[DFT (PBEsol)] AlAu (#227): atomic volume = 16.8 Å³/atom
[SCAN] Mg₂O₆SnZr (#123) (remark: doubtful): hole effective mass mh* harmonically averaged over directions = 1.599 m_0
[r2SCAN0] rutile iron(II) fluoride: calculated VBM–CBM gap = 4.67 eV
[PBEsol+D3(BJ)] copper(II) selenide (CuSe) (#63) (remark: doubtful: it includes the strain energy of another functional's geometry): energy relative to the P63/mmc phase = -17.17 meV per atom
[LAK] B₃Ru₂ (#194) (remark: doubtful: it includes the strain energy of another functional's geometry): enthalpy of formation = -0.30 eV per atom
[PET-MAD-S 1.6 (machine-learned potential)] AuF₃Mg (#221): atomic volume = 12.2 Å³/atom
[PET-MAD-S 1.6 (machine-learned potential)] ordered Ta₀.₇₅Nb₀.₂₅C (#166), +3% (0001) biaxial strain, out-of-plane dimension fixed: E_strain = 33.63 meV per atom, average in-plane stress (σxx + σyy)/2 (tensile > 0) = 15.52 GPa
[DFT (PBE)] GeSiO4 (I-4), +2.25% biaxial strain in the (001) plane: lowest zone-center optical phonon frequency (negative if imaginary) = 137.7 cm-1, average high-frequency dielectric constant = 2.439, long-wavelength index of refraction (isotropic average) = 1.562, refractive index difference ne − no = 0.000
[DFT (PBEsol)] O₆SnSr₂Ti (#87): calculated VBM–CBM gap = 3.09 eV
[hybrid DFT (HSE06)] GeSi₂ (#164): calculated VBM–CBM gap = 0.94 eV
[DFT (PBEsol)] Y2Mn2O7 (Fd-3m), +1% biaxial strain in the (110) plane: net magnetic moment μ = 0.55 μB per atom [experimental value: unstrained Y2Mn2O7 (Fd-3m): saturation moment per atom 0.4818 μB (powder, 5 K, magnetization versus field)]
[DFT (PBEsol)] GeSi₅ (#119), (110) in-plane biaxial strain of -0.5%: lowest zone-center optical phonon frequency (negative if imaginary) = 105.5 cm-1
[DFT (LDA)] 2H-vanadium diselenide (remark: doubtful: it includes the strain energy of another functional's geometry): energy relative to the 1T phase = 7.42 meV per atom
[PBE+D3(BJ)] MoSi2-type AlAu₂: atomic volume = 16.2 Å³/atom
[PET-MAD-S 1.6+D3(BJ) (machine-learned potential)] ordered HfS₀.₅Se₁.₅ (#156): B0 = 35 GPa
[PET-MAD-S 1.6 (machine-learned potential)] AlGaN₃Sc (#15): lowest zone-center optical phonon frequency (negative if imaginary) = 148.1 cm-1
[DFT (r2SCAN)] TaW4C5 (P-6m2) (remark: doubtful: it includes the strain energy of another functional's geometry): enthalpy of formation = -0.23 eV per atom
[vdW-DF-cx] La4Sb3 (I-43d) (remark: doubtful: it includes the strain energy of another functional's geometry): enthalpy of formation = -1.14 eV per atom [experimental value: formation enthalpy -832.1 kJ/mol (300 K, direct-reaction isoperibol calorimetry)]
[HSE03] InLuO₃ (#194): calculated minimum direct band gap = 3.394 eV
[PET-OMat-S (machine-learned potential)] hexagonal close-packed magnesium: Hill-averaged shear modulus GH = 19.68 GPa, Young's modulus E in the Hill approximation = 48.84 GPa, elastic stiffness c11 = 59.51 GPa, elastic stiffness c12 = 19.12 GPa, elastic stiffness c13 = 17.30 GPa, elastic stiffness c33 = 56.54 GPa [experimental value: shear modulus 17 GPa (hcp), Young's modulus 44.7 GPa (isotropic), C11 59.7 GPa (hexagonal, single crystal, 293 K, ultrasonic), C12 25.7 GPa (hexagonal, single crystal, 298 K, adiabatic), C13 20.8 GPa (single crystal, 298 K, adiabatic), C33 61.7 GPa (hcp, single crystal, 298 K)]
[DFT (PBEsol)] cristobalite-type boron phosphate, (001) in-plane biaxial strain of -1.6% (remark: doubtful): hole effective mass mh* harmonically averaged over directions = 3.701 m_0
[PET-MAD-S 1.6 (machine-learned potential)] AgAuCl₂ (#166): enthalpy of formation = -0.25 eV per atom
[DFT (PBE)] GaIn₂O₆Sc (#146), (0001) in-plane biaxial strain of +1.5%: atomic volume = 12.3 Å³/atom
[optB88-vdW] TaWCr2P4 (Amm2), +2.25% shear strain between [100] and [010]: density of electronic states g(E) within roughly 0.2 eV on either side of the Fermi level = 0.435 states/eV per atom, E_strain = 3.777 meV per atom, shearing stress = 3.836 GPa